Simulation summary

formula & space group & theory & remark & volume [Å³ per atom] & experiment \\
\hline
Ta$_{3}$NbCo$_{4}$P$_{4}$ & No. 6 & SevenNet-l3i5 (machine-learned potential) & - & 12.8 & - \\
Pt$_{3}$Ag & No. 166 & DFT-r2SCAN & - & 15.7 & Pt3Ag (Pm-3m): volume 14.83 Å³/atom (diffraction) \\
MgAl2O4 & Cmcm & SevenNet-0+D3(BJ) (machine-learned potential) & - & 8.6 & MgAl2O4 (Fd-3m): volume 9.42 Å³/atom (diffraction) \\
HfZr$_{3}$NbN$_{5}$ & No. 44 & DFT-r2SCAN & - & 11.7 & - \\
Pb$_{2}$RuBiO$_{6}$ & No. 14 & DFT-r2SCAN & not the ground state & 14.5 & - \\
Ba$_{2}$SrCaTi$_{4}$O$_{12}$ & No. 107 & SevenNet-0 (machine-learned potential) & - & 12.9 & - \\
CaZn$_{6}$Ge$_{2}$ & No. 123 & DFT-PBEsol & - & 16.6 & - \\
ZrNH & F-43m & DFT-r2SCAN & - & 10.5 & - \\
BaCa$_{2}$Pb & No. 63 & DFT-r2SCAN & - & 40.7 & - \\
Pt$_{7}$Ag$_{6}$ & No. 166 & DFT-PBEsol & - & 16.6 & - \\
Ca$_{2}$Sc$_{3}$InO$_{8}$ & No. 8 & DFT-PBEsol & - & 11.9 & - \\
Ca$_{4}$Ru$_{4}$B$_{3}$C & No. 107 & DFT-PBEsol & - & 20.4 & - \\
CaCo$_{2}$Sn$_{2}$ & No. 139 & DFT-r2SCAN & - & 19.8 & - \\
Hf$_{3}$TaMn$_{4}$ & No. 123 & DFT-r2SCAN & doubtful & 15.4 & - \\
Ti$_{2}$Fe$_{3}$Pt$_{4}$ & No. 12 & EAM (force field) & - & 14.0 & - \\
BaPtGa & No. 129 & SevenNet-l3i5 (machine-learned potential) & - & 25.3 & - \\